Simulation summary

Q: What does DFT-PBEsol give for NpSb [Fm-3m]?
A: The volume is 28.7 A^3/atom.
In the lab, it shows a volume of 30.58 Å³/atom (diffraction).